Computed values

Calculations on V3B2 (space group P4/mbm, tetragonal) with HSE06 (remark: doubtful: it includes the strain energy of another functional's geometry) yield an energy of formation of -0.89 eV per atom. In experiments on it, the formation enthalpy is -303.76 kJ/mol (298 K).
With r²SCAN+D3(BJ), we obtain for spinel cadmium aluminate (space group Fd-3m, cubic) a lowest optical phonon at the zone centre (negative if imaginary) of 141.9 cm⁻¹, a mean electronic relative permittivity of 3.431, a long-wavelength refractive index (mean over directions) of 1.852 and a birefringence (extraordinary less ordinary index) of 0.000.
With r²SCAN, we obtain for SnO2 (space group Pbca) a lattice constant a of 5.481 Å, a lattice constant b of 9.634 Å, a lattice constant c of 5.740 Å, a density of 6.606 g/cm³ and a mean distance to the nearest neighbour of 2.045 Å. As measured, SnO2 (tetragonal, hexagonal or orthorhombic) has a density of 6.95 g/cm³.
Calculations on Heusler AlCo2Nb with LDA yield a net moment of 0.44 μB per atom. In the lab, it shows a saturation moment per atom of 0.3375 μB.
With HSE06, we obtain for ZnRhLa2C (space group P4/mmm, tetragonal) a bulk modulus of 90 GPa.
Calculations on Cu3Ir4Ge2 (space group P-3m1) with PBEsol yield an energy of formation of -0.05 eV per atom.
Calculations on Co3SiAl2 (space group P4/mmm, tetragonal) with r²SCAN yield a density of states within about 0.2 eV of the Fermi level of 0.324 states/eV per atom, a spin polarisation near the Fermi level of 57.12 % and a largest spin moment on one atom of 0.683 μB.
With PBEsol, we obtain for Li2Cs2SSe (space group P4mm, tetragonal) (remark: without LO-TO splitting) a top optical phonon of 367 cm⁻¹.
With MACE-MPA-0 (machine-learned potential), we obtain for YAgAu2 (space group I4/mmm) an elastic constant C44 of 31.68 GPa and a Poisson's ratio (Hill average) of 0.431.
With LDA, we obtain for CsBe4P3 (space group P4/mmm) a calculated smallest direct gap of 0.698 eV.
Calculations on BiAlCd2O6 (space group R3, rhombohedral) with HSE06 yield a mean electron mass of 0.25 electron masses.
With TPSS, we obtain for SrSi2 (strontium disilicide) (space group P63/mmc, hexagonal) a density of states within about 0.2 eV of the Fermi level of 0.277 states/eV per atom.
With r²SCAN, we obtain for Ru3OsSe8 (space group R-3, rhombohedral) a density of 8.764 g/cm³, a mean distance to the nearest neighbour of 2.483 Å, a lattice constant a of 8.444 Å, a lattice constant c of 10.36 Å, a mean distance from Ru to its 6 nearest neighbours of 2.487 Å and a mean distance from Os to its 6 nearest neighbours of 2.483 Å.
Calculations on Al3NiHf2 (space group R-3m, rhombohedral) with OFR2 yield an energy of formation of -0.56 eV per atom.
Calculations on InS (indium monosulfide) (space group Pnnm, orthorhombic) (-2.4% biaxial strain parallel to (100)) with r²SCANh (remark: doubtful: the result may owe much to the strain of another method's geometry) yield a calculated smallest direct gap of 2.820 eV. When unstrained InS (orthorhombic, Pnnm) is measured, the smallest direct gap is 2.58 eV (single crystal, 10 K, optical absorption).
Calculations on Bi2RbNaS4 (space group C2, monoclinic) with DSH yield a calculated smallest direct gap of 2.828 eV.
Calculations on anatase TiO2 (space group I41/amd) with PBEsol yield a volume of 11.3 Å³ per atom. As measured, TiO2 (I41/amd) has a volume of 11.17 Å³/atom (diffraction).
With r²SCAN-L, we obtain for MnPt2Ga (space group P4/mmm) (remark: not the ground state) a net moment of 1.05 μB per atom.
With r²SCAN, we obtain for LaHg3Al (space group I4mm) (remark: without LO-TO splitting) a top optical phonon of 295 cm⁻¹.
With PBEsol, we obtain for SrMgSeTe (space group R3m) (remark: doubtful) a mean electron mass of 0.17 electron masses.
Calculations on CuSr2O2F2 (space group I4/mmm, tetragonal) with SevenNet-l3i5 (machine-learned potential) yield an energy of formation of -2.62 eV per atom.
Calculations on Hg5ZnTe6 (space group I222, orthorhombic) with r²SCAN yield a volume of 30.9 Å³ per atom.
With r²SCAN, we obtain for RhYTe (space group F-43m, cubic) a mean electron mass of 0.14 electron masses.
With HSE06, we obtain for Al2In2NP3 (space group Amm2, orthorhombic) (-1.5% biaxial strain parallel to (001)) a volume of 19.7 Å³ per atom.